Simulation summary

crystal; symmetry; functional; volume [Å³/atom]; measured
Hf3N4; Cmcm, #63; DFT-r2SCAN; 12; Hf3N4 (I-43d): volume = 10.75 Å³/atom (diffraction)
3R-NbS2; R3m, #160; rev-vdW-DF2; 19; -
SrAg2GeSe4; I222, #23; DFT-HSE06; 26; -
Cd3ZnO4; Pmn21, #31; DFT-HSE06; 15; -
NaFe4As12; Im-3; DFT-r2SCAN; 17; -
Mg2C3; Pnnm, #58; DFT-HSE06; 13; -
hexagonal TaB2; -; r2SCAN+rVV10; 9; volume = 8.98 Å³/atom (diffraction)
Sr3CaS4; Cmmm, #65; DFT-r2SCAN; 26; -
Li2Tl2GeTe4; Fmm2, #42; HSEsol; 28; -
Ti5Sn2C3; R-3m, #166; DFT-r2SCAN; 14; -
langasite-type Ba3Fe3NbSi2O14; -; r2SCAN+U; 15; -
anti-K2NiF4-type K4OBr2; -; DFT-r2SCAN; 31; volume = 31.25 Å³/atom (diffraction)
NdTh2As3; Immm, #71; r2SCAN+rVV10; 27; -
Sc6Sb5Te; C2/m, #12; r2SCAN+rVV10; 25; -
CsAu2In2; C2/m, #12; DFT-r2SCAN; 30; -
Al2SiS; I-42d, #122; DFT-r2SCAN; 22; -